Calculated properties

Formula  Symmetry  Theory  Formation energy from the elements [eV per atom]  observed
Sr4FePtO8  Cmmm  DFT (r2SCAN)  -2.32  -
RbLa2CuSe4  Cmcm  hybrid DFT (HSE06)  -1.80  -
LiIn11(PF6)12  No. 164  DFT (r2SCAN)  -2.64  -
Cs2Te  No. 62  r2SCAN+rVV10  -1.26  formation enthalpy = -363 kJ/mol (at 298.15 K, by solution calorimetry)
MoOsBe4  No. 216  DFT (r2SCAN)  -0.36  -
Zn16AuSi15O48  No. 1  DFT (r2SCAN)  -2.31  -
Mg8AlSn7As16  No. 82  HSEsol  -0.37  -
Zr2Ir6B  No. 225  DFT (r2SCAN)  -0.89  -
Co2CuSnGe  P-6m2  r2SCAN+rVV10  0.11  -
Y8MgSc18N27  P-3m1  r2SCANh  -2.01  -
Cd2ZnO3  No. 36  hybrid DFT (HSE06)  -1.19  -
YPdGa  No. 62  DFT (r2SCAN)  -0.94  -